Calculated properties

Within DFT (r2SCAN), MgB$_2$O$_4$ in C2/c is found to have a r²SCAN bandgap excluding SOC of 7.64 eV.
Within r²SCAN+rVV10, Ba$_2$AgAuSb$_2$ in P$\bar{6}$m2 is found to have a total solar absorptance of an opaque surface of 58 %, a T$_{lum}$ (film thickness 10 nm) of 22 %, a spectral width of the hyperbolic regime of 0.00 eV and an interband ε$_2$ averaged over 800–2500 nm of 5.1.
Within DFT (r2SCAN), Mg2PaNpO8 in Cmmm is found to have a hole effective mass along the a axis of 0.52 m_e and a c-axis hole mass m$_h$,c of 6.8 m_e.
In experiments on CuRe2O8 (C2/m), the saturation moment per atom is 0.09091 μB (powder, 2 K, VSM M-H curve to 9 T). CuRe2O8 in P-1 was studied in r²SCAN+U+rVV10, where its total magnetic moment per atom equals 0.09 μB/atom.
Within hybrid DFT (HSE06), CsCu$_2$F$_5$ in P2$_1$/c is found to have a calculated energy band gap of 4.54 eV.
Within DFT (r2SCAN), Hf4FeSi in P4/mcc is found to have a calculated energy band gap of 0.00 eV.
Within DFT (r2SCAN), Rb4LiNp3O12 in Im-3m is found to have a total magnetic moment per atom of 0.00 μB/atom.
Within r²SCAN+U, Co$_3$Al$_2$Si$_3$O$_{12}$ garnet is found to have a Co 3d PDOS per atom integrated over occupied states of 7.2, a Co 3d-band center vs. VBM (occupied states) of -2.82 eV, an Al 3p PDOS per atom integrated over occupied states of 0.7, an Al 3p-band center vs. VBM (occupied states) of -5.54 eV, a Si 3p PDOS per atom integrated over occupied states of 0.9 and a Si 3p-band center vs. VBM (occupied states) of -5.36 eV.
Within DFT (r2SCAN), Na$_3$WN$_3$ in Cc is found to have an average Bader charge of Na of 0.85 e, an average Bader charge of W of 2.34 e and an average Bader charge of N of -1.63 e.
Within DFT (r2SCAN), PtIn6Ge2 in P-62m is found to have an interband contribution to ε$_2$ at 0.5 eV of 104, an interband contribution to ε$_2$ at 0.75 eV of 88, an interband contribution to ε$_2$ at 1 eV of 87, an interband contribution to ε$_2$ at 1.25 eV of 67, an interband contribution to ε$_2$ at 1.5 eV of 53 and an interband contribution to ε$_2$ at 2 eV of 30.
C2H8BiGeNS4 in P21 was studied in r²SCAN+rVV10, where its calculated minimum direct band gap with spin-orbit coupling equals 2.04 eV.
Ba$_3$Zn$_2$Ge$_2$ in C2/m was studied in DFT (r2SCAN), where its formation enthalpy equals -0.47 eV/atom.
Within DFT (r2SCAN), PaSiB in P$\bar{6}$m2 is found to have a mean Bader basin volume V$_{Bader}$ of Pa of 20.0 Å³, a mean Bader basin volume V$_{Bader}$ of Si of 11.1 Å³ and a mean Bader basin volume V$_{Bader}$ of B of 14.3 Å³.
VW in P2$_1$/m was studied in DFT (r2SCAN), where its density of states at the Fermi energy including spin-orbit interaction equals 0.92 per eV per atom and its E$_{coh}$ with spin-orbit coupling equals 6.18 eV/atom.
AgGaOS in P2$_1$/c was studied in DFT (r2SCAN), where its energy separation between the two highest valence bands equals 0.00 eV.
Within hybrid DFT (HSE06), trigonal K2RbH3 in #164 is found to have a calculated energy band gap of 4.23 eV.
Within DFT (r2SCAN), Zr$_4$PSe$_5$ in C2/m is found to have a spectral width of the hyperbolic regime of 0.39 eV and an interband ε$_2$ averaged over 800–2500 nm of 6.9.
Within r²SCAN+rVV10, C$_{13}$H$_4$BF$_{10}$NO$_2$S in P$\bar{1}$ is found to have an absolute value of the nuclear quadrupole coupling constant of nitrogen of 2.76 MHz, a highest-frequency N NQR line of 2.71 MHz, a S-site V$_{zz}$ of 5.88 ×10²¹ V/m², a η$_Q$(S) of 0.32, an absolute value of the nuclear quadrupole coupling constant of sulfur of 9.87 MHz and a highest-frequency S NQR line of 5.02 MHz.
Within DFT (r2SCAN), La$_2$ScAlO$_6$ in P2$_1$/c is found to have an energy separation between the two highest valence bands of 0.01 eV.
Within DFT (r2SCAN), Hf$_2$AuP in R$\bar{3}$m is found to have a L* (CIELAB colour) of 76, a CIELAB red-green coordinate a* of 3, a b* of 7 and a chroma C* of 8.
Ti$_3$Nb$_3$Pt$_2$ in R32 was studied in DFT (r2SCAN), where its interband ε$_2$ averaged over 800–2500 nm equals 59.
Within DFT (r2SCAN), Ba$_2$Pd$_5$Au$_5$ in Pmmm is found to have a Ba 5d contribution to N(E$_F$) in states per eV per Ba atom of 0.10, a Pd 4d contribution to N(E$_F$) in states per eV per Pd atom of 0.25 and an Au 5d contribution to N(E$_F$) in states per eV per Au atom of 0.055.
LaZn3 in Cmcm was studied in DFT (r2SCAN), where its density of states at the Fermi energy equals 0.82 per eV per atom.
antifluorite Na2Se in Fm-3m was studied in r²SCAN+rVV10, where its B/G ratio equals 1.63, its longitudinal sound velocity equals 4.29 km s⁻¹, its transverse sound velocity equals 2.49 km s⁻¹, its v$_m$ equals 2.76 km s⁻¹, its T$_D$ equals 279 K and its minimum lattice thermal conductivity equals 0.59 W/(m K).